* SnP2S6 [R3]: HSE lattice constant a 6.070 Å, lattice constant c 22.194 Å [measured: a = 5.999, c = 19.424 Å (layered rhombohedral R3, hexagonal setting)]
* tolbachite (CuCl2): HSE lattice constant a 7.405 Å, lattice constant b 3.303 Å, lattice constant c 7.553 Å, cell angle β 119.74 degrees [measured: a = 6.799, b = 3.294, c = 6.772 Å (monoclinic layered, 2.55 K, neutron powder diffraction, on the paper's own axes)]
* Gd5Si3 [P63/mcm, hexagonal]: LAK lattice constant a 8.670 Å, lattice constant c 6.459 Å [measured: a = 8.51 Å]
* NiAs-type MnAs: BLYP lattice constant a 3.785 Å, lattice constant c 5.625 Å [measured: a = 3.716, c = 5.704 Å (hexagonal)]
* CaTa2O6 [Pnma]: PBE0 lattice constant a 11.097 Å, lattice constant b 7.506 Å, lattice constant c 5.377 Å [measured: a = 11.068, b = 7.505, c = 5.378 Å (diffraction, on the paper's own axes)]
* Bi2CdS4 [C2/m]: optB86b-vdW lattice constant a 13.119 Å, lattice constant b 3.996 Å, lattice constant c 14.598 Å, cell angle β 116.51 degrees [measured: a = 13.12, b = 3.986, c = 14.623 Å (single crystal, 296.2 K, single-crystal X-ray diffraction, on the paper's own axes)]
* FeB-type MnB: optB88-vdW lattice constant a 5.460 Å, lattice constant b 2.978 Å, lattice constant c 4.113 Å [measured: a = 5.539, b = 2.962, c = 4.127 Å (single crystal, 295 K, single-crystal X-ray diffraction, on the paper's own axes)]
* Fe2BP3O12 [P63/m, hexagonal]: r2SCAN+D3 (remark: D3 may have made this false) lattice constant a 7.997 Å, lattice constant c 7.407 Å [measured: a = 8.031, c = 7.409 Å (hexagonal)]
* B1 LiCl: r²SCAN lattice constant a 5.118 Å [measured: a = 5.13 Å (rock-salt (B1), 298 K)]
* reedmergnerite (NaSi3BO8): r2SCANh lattice constant a 6.803 Å, lattice constant b 7.180 Å, lattice constant c 7.426 Å, cell angle α 115.38 degrees, cell angle β 100.66 degrees, cell angle γ 107.05 degrees [measured: a = 7.839, b = 12.373, c = 6.807 Å (triclinic feldspar, B ordered in T1o, single crystal, 300 K, C-1 setting, single-crystal X-ray diffraction, on the paper's own axes)]
* AgAlTe2 [I-42d, tetragonal]: GGA-PBE lattice constant a 6.410 Å, lattice constant c 12.234 Å [measured: a = 6.296, c = 11.83 Å (diffraction)]
* Cs2Hg3I8 [Cm, monoclinic]: BEEF-vdW lattice constant a 7.737 Å, lattice constant b 23.114 Å, lattice constant c 8.218 Å, cell angle β 110.50 degrees
* C15 ZrCo2 [Fd-3m, cubic]: rev-vdW-DF2 lattice constant a 6.854 Å [measured: a = 6.9 Å (C15)]
* L12 YPd3 [Pm-3m]: BEEF-vdW lattice constant a 4.162 Å [measured: a = 4.076 Å (ordered Cu3Au type)]
* stephanite (Ag5SbS4): r2SCAN0 lattice constant a 7.796 Å, lattice constant b 12.470 Å, lattice constant c 8.806 Å [measured: a = 7.833, b = 12.458, c = 8.527 Å (diffraction, on the paper's own axes)]
* BaV6O11 [P63/mmc, hexagonal]: HSE lattice constant a 5.825 Å, lattice constant c 13.300 Å